Benchmark for Pb2Sb2O7 (Ima2)

Volume: calculated: DFT (PBEsol) 14.11 Å³/atom; HSE06 hybrid DFT 14.1 Å³/atom; r²SCANh 13.99 Å³/atom; r2SCAN meta-GGA 14.11 Å³/atom | lab: 13.93 Å³/atom (diffraction)